DFT results

spinel ZnCr$_2$Se$_4$ by DFT-r2SCAN → magnetic moment on the chromium atom 2.92 μ_B, magnetic moment on the selenium atom -0.09 μ_B; vs lab value: ordered moment 3.04 μB (for Cr, 1.5 K, powder neutron diffraction)
Ba$_5$InGa$_2$ (I4/mcm, tetragonal) by DFT-r2SCAN → magnetic moment on the indium atom -0.27 μ_B, magnetic moment on the gallium atom 0.03 μ_B
ScCoGe (P$\bar{6}$2m, hexagonal) by DFT-r2SCAN → magnetic moment on the scandium atom -0.03 μ_B
Nb3Fe8In (P3m1) by DFT-r2SCAN → magnetic moment on the indium atom -0.07 μ_B